Computed values

Calculations on the (001) surface of Mn3GaGe4 in P-4n2 with DFT-r2SCAN yield a work function Φ of 4.1 eV.
With DFT-r2SCAN, we obtain for orthorhombic HgCdSi₂As₄ in P222₁, No. 17 a formation enthalpy of -0.1 eV per atom.
With DFT (LDA), we obtain for tetragonal Li₂Au₃ in P4/m, No. 83 a volume of 15 Å³/atom.
With DFT-r2SCAN, we obtain for a (201)-oriented orthorhombic SmNiSn surface in Pnma, No. 62 (treated as non-magnetic) a specific surface energy of 1.2 J m-2.
Calculations on the (110) surface of K3GdBr6 in P21/c with DFT-r2SCAN yield a specific surface energy of 0.2 J m-2.
With DFT-r2SCAN, we obtain for monoclinic Nb₂Se in C2/m, No. 12 a volume of 21 Å³/atom.
With DFT-r2SCAN, we obtain for tetragonal KSc₂Ta₇C₉ in P4/mmm, No. 123 a ρ of 10.23 g/cc, a formation energy with respect to competing phases of 192 meV/atom, a cohesive energy per atom of 7.57 eV per atom and a density of states at the Fermi energy of 0.27 per eV per atom.
Calculations on tetragonal LaScGe in P4/nmm, No. 129 with DFT-r2SCAN yield a formation enthalpy of -0.8 eV per atom.
Calculations on NdInO₃ perovskite with DFT-HSE06 (remark: 4f levels left out) yield a calculated minimum direct band gap of 4.24 eV. In the lab, NdInO3 (Pnma) shows a band gap of 4.13 eV (orthorhombic perovskite, ceramic, diffuse reflectance spectroscopy).
With r2SCAN+rVV10, we obtain for rhombohedral La₄Ga₆BrF in R3m, No. 160 a volume of 24 Å³/atom.
With DFT-r2SCAN, we obtain for Rb3AlO3 in P21/c a shear modulus G of 11 GPa and a modulus of elasticity of 29 GPa.
Calculations on rhombohedral LiMgHf₂B₅ in R3̄m, No. 166 with DFT-r2SCAN yield a formation enthalpy of -0.8 eV per atom.